DFT results

## Sc₁₂V₈C₁₉ (space group R3m, no. 160)
r2SCAN results
ΔEf: -0.6 eV atom⁻¹

## YMgCo₄ (space group F4̄3m, no. 216)
r2SCAN results
ρ_calc: 6.70 g/cc
cohesive energy: 4.19 eV atom⁻¹
DOS at the Fermi level: 1.075 per eV per atom

## Mg(BF4)F (space group C2/c), (110) surface
r2SCAN+rVV10 results
surface energy γ: 0.4 J/m2

## Na₃(OH)Te (space group R3m, no. 160)
r2SCAN+rVV10 results
net spin moment: 0.0 Bohr magnetons per atom

## zirconium(IV) nitride (100) (space group I4₁32, no. 214)
r2SCAN results
remark: on (100), C next to Zr, H to N
r2SCAN final-state (FS) energy of CH₄ split into neighbouring adsorbates: 0.07 eV

## MgRhP (101) (space group Pnma, no. 62)
r2SCAN results
work function: 3.6 eV

## Be₄BPS₄ (space group Pmn2₁, no. 31)
r2SCAN results
net spin moment: 0.0 Bohr magnetons per atom

## Ba₇LaMnNb₁₅O₄₈ (space group P1, no. 1)
r2SCAN results
calculated band-gap energy: 2.6 eV

## Fe₆Sn₂₃ (space group Fm3̄m, no. 225)
r2SCAN results
shear modulus μ: 24 GPa
elastic modulus: 63 GPa

## reidite (ZrSiO4) (space group I41/a)
HSE06 results
calculated band-gap energy: 6.0 eV
observed: ZrSiO4 (phase not stated): band gap 6.5 eV

## Sn₃VMo₃SbO₁₆ (space group Cmm2, no. 35)
r2SCAN results
volume: 12 Å3/atom

## RaSc₂Os (space group P4/nmm, no. 129)
r2SCAN results
volume: 34 Å3/atom

## Na₃Ta₇N₁₂ (space group C2/m, no. 12)
r2SCAN results
ΔEf: -1.1 eV atom⁻¹

## KNb₁₃O₃₃ (space group P1, no. 1)
r2SCAN results
ΔEf: -2.9 eV atom⁻¹

## HfNF (space group P4/mmm, no. 123), face: (0 0 1)
r2SCAN+rVV10 results
proportion of the equilibrium crystal habit covered by {001} faces: 17 %

## LiCa₂IBr₂ClF (space group P1, no. 1)
r2SCAN+rVV10 results
B0: 15 GPa

## tantalum ditelluride (space group I4/mmm, no. 139)
r2SCAN results
calculated band-gap energy: 0.0 eV
observed: TaTe2 (C2/m): band gap 0 eV (metallic, no gap)

## Yb2CrO6 (space group C2/c)
the Hubbard-I limit (on PBEsol, with multiplets scaled to measurement) results
f-ion oxidation state (Hubbard-I): 3
energy to transfer an electron from the valence band to the f shell (Hubbard-I): 3.8 eV

## Co₄GaGeAs₂ (space group Pm, no. 6)
r2SCAN+rVV10 results
ρ_calc: 8.50 g/cc
energy relative to competing phases: 42 meV atom⁻¹
cohesive energy: 4.31 eV atom⁻¹
DOS at the Fermi level: 0.23 per eV per atom

## Th₂ZrO₆ (110) (space group Immm, no. 71)
r2SCAN results
ionization potential (IP): 6.2 eV

## Rb₂CuVSe₄ (space group Fddd, no. 70)
r2SCAN+rVV10 results
B0: 22 GPa

## Ba2Sn3O8 (space group C2/m)
r2SCAN results
ρ_calc: 5.98 g/cc
energy relative to competing phases: 46 meV atom⁻¹
cohesive energy: 5.09 eV atom⁻¹

## HgCd2F6 (space group P-6)
DD-RSH-CAM with spin-orbit coupling results
calculated band-gap energy: 6.1 eV

## BaCu₃MnN₃ (space group P6̄m2, no. 187)
r2SCAN results
ΔEf: -0.1 eV atom⁻¹

## YCdGaGe (space group P3̄m1, no. 164)
r2SCAN results
ρ_calc: 6.40 g/cc
energy relative to competing phases: 44 meV atom⁻¹
cohesive energy: 3.49 eV atom⁻¹
DOS at the Fermi level: 0.30 per eV per atom

## ScTiCN (space group P4/nmm, no. 129)
r2SCAN results
shear modulus μ: 181 GPa
elastic modulus: 431 GPa

## AlSi₂₉C₂₉N (space group P31m, no. 157)
r2SCAN results
net spin moment: 0.0 Bohr magnetons per atom

## Ti6CN5 (space group C2/m)
r2SCAN results
ΔEf: -1.8 eV atom⁻¹

## NaCl-type PaAs
r2SCAN results
ρ_calc: 10.52 g/cc
energy relative to competing phases: -166 meV atom⁻¹
cohesive energy: 5.83 eV atom⁻¹
DOS at the Fermi level: 0.82 per eV per atom

## BaZnGe (space group P6̄m2, no. 187)
r2SCAN results
average energy of a set of vacancies: 1.71 eV

## NaNbTe₂ (space group P6₃/mmc, no. 194)
r2SCAN+rVV10 results
ρ_calc: 6.14 g/cc
energy relative to competing phases: 22 meV atom⁻¹
cohesive energy: 3.98 eV atom⁻¹

## RhV₄S₈ (11̄0) (space group P1̄, no. 2)
r2SCAN results
remark: on (1−10), with the saddle 0.27 eV below the gas
r2SCAN activation energy for H₂ dissociation from the gas phase: 0 eV